Computed values

CoS2 [Pa-3] / PBE / magnetic moment 0.3 μB per atom; vs experimental value: saturation moment per atom = 0.28 μB (pyrite)
beta-Sn3N4 [P63/m], -2% biaxial strain in the (0001) plane / revPBE+D3(BJ) / volume 17 Å³ per atom
As3In4P [P3m1] / LDA / volume 27 Å³ per atom
MoO10V2W, 2D slab, under an in-plane biaxial strain of +1% / HSEsol / ionization energy 7.6 eV
CuI6Na2Sb [P4/m] / PET-MAD-S 1.6 (machine-learned potential) / elastic constant C44 7.49 GPa / Poisson's ratio (Hill average) 0.372 / longitudinal speed of sound in a polycrystal 2.714 km/s / transverse speed of sound in a polycrystal 1.224 km/s / elastic Debye temperature 123.8 K
Na4SSe [P4/mmm], +2% biaxial strain in the (001) plane / GW (G0W0@PBE) / calculated band gap 3.8 eV
IrNi3Si8 [R-3m], biaxial ε∥ = +2.4%, (0001) plane / r2SCAN / volume 14 Å³ per atom
19H-SiC [P3m1], +2% biaxial strain in the (10-10) plane / PET-OMat-S+D3(BJ) (machine-learned potential) / volume 11 Å³ per atom; vs experimental value: unstrained SiC (P3m1): volume = 10.34 Å³/atom (diffraction)
H2LiN [Fddd] / PBE+D3 (remark: doubtful: it includes the strain energy of another functional's geometry) / formation energy -0.6 eV per atom; vs experimental value: H2LiN (tetragonal, I-4): formation enthalpy = -182 kJ/mol, or -0.472 eV/atom (298 K)
BiHf2NaO6 [R3], external pressure of 4 GPa / LDA / calculated smallest direct gap 2.993 eV
Mo2N4WZr [P-3m1], biaxial ε∥ = +2.4%, (0001) plane / PBE / density of states within about 0.2 eV of the Fermi level 0.423 states/eV per atom / energy relative to the unstrained cell 21.16 meV/atom / mean in-plane stress, positive in tension 13.07 GPa
InN2Sc [P4/mmm], -0.75% strain applied along the [001] axis / PBEsol (remark: doubtful) / hole mass (harmonic mean over directions) 0.512 m_e
Au3P (gold(I) phosphide) [P-3m1] / SevenNet-l3i5 (machine-learned potential) / volume 19 Å³ per atom
Ge3Si [P3m1], ε_biax = +1.5% in the (0001) plane, all other strains zero / PBE / calculated band gap 0.0 eV
MoN2W [P-3m1], ε_biax = +2% in the (11-20) plane, all other strains zero / revPBE / density of states within about 0.2 eV of the Fermi level 0.470 states/eV per atom / mean Fermi velocity 6.992 10⁵ m/s
HfPtTe4 [P2/m] / r2SCAN+D3(BJ) / formation energy -0.6 eV per atom